TaNbTe4 [R3m]
functional: HISS+SOC
density of states within about 0.2 eV of the Fermi energy: 0.508 states/eV per atom

A15 Nb3Au, -0.75% uniaxial deformation along [001]
functional: r2SCAN meta-GGA
density of states within about 0.2 eV of the Fermi energy: 1.424 states/eV per atom
strain-induced change in total energy: 0.982 meV per atom
uniaxial tensile stress (negative in compression): -2.280 GPa

CuO [Cmce], +1% uniaxial deformation along [100], cell otherwise fixed
functional: r2SCAN meta-GGA
density of states within about 0.2 eV of the Fermi energy: 0.610 states/eV per atom
strain-induced change in total energy: 1.073 meV per atom
uniaxial tensile stress (negative in compression): 3.610 GPa

ZrMo2Se4Te2 [Cm], +3% biaxial strain in the (010) plane, other dimensions held
functional: rVV10
density of states within about 0.2 eV of the Fermi energy: 0.524 states/eV per atom
strain-induced change in total energy: 11.96 meV per atom
mean in-plane normal stress in the tension-positive convention: 2.399 GPa

PtPd4Ag3Au [Imm2], [001]–[100] shear strain: +2.25%
functional: r2SCAN meta-GGA
density of states within about 0.2 eV of the Fermi energy: 0.502 states/eV per atom
strain-induced change in total energy: 1.760 meV per atom
shear component of the stress tensor: 1.610 GPa

NiCuSn [Imma], under an applied pressure of 4.5 GPa
functional: v2-sregTM
density of states within about 0.2 eV of the Fermi energy: 0.541 states/eV per atom

TiFe3Al2 [P4/mmm], -2.4% (001) biaxial strain
functional: PBEsol+SOC
density of states within about 0.2 eV of the Fermi energy: 0.955 states/eV per atom
largest atomic spin magnetic moment: 0.930 Bohr magnetons
largest magnitude of the atomic orbital moment μL: 0.049 Bohr magnetons

Ni [Fm-3m], -1.5% uniaxial strain along [111]
functional: BLYP
density of states within about 0.2 eV of the Fermi energy: 1.662 states/eV per atom
⟨vF⟩: 2.795 10⁵ m/s
spin polarization P close to the Fermi level: -80.29 %
largest atomic spin magnetic moment: 0.616 Bohr magnetons
expt.: unstrained Ni (Fm-3m): ordered moment = 0.6 μB (for Ni, reduced to saturation at 0 K)

Ni3AgCu2Sn2 [R3m]
functional: WC
density of states within about 0.2 eV of the Fermi energy: 0.479 states/eV per atom

Sc2FeVO6 [R3], -2.4% (0001) biaxial strain
functional: rMS-RPBEl
density of states within about 0.2 eV of the Fermi energy: 0.653 states/eV per atom
spin polarization P close to the Fermi level: -5.05 %
largest atomic spin magnetic moment: 3.932 Bohr magnetons

NiAl2Cu5 [Pmmm]
functional: WC
density of states within about 0.2 eV of the Fermi energy: 0.380 states/eV per atom

CaIn2 [R-3m]
functional: SCAN
density of states within about 0.2 eV of the Fermi energy: 0.372 states/eV per atom
⟨vF⟩: 8.039 10⁵ m/s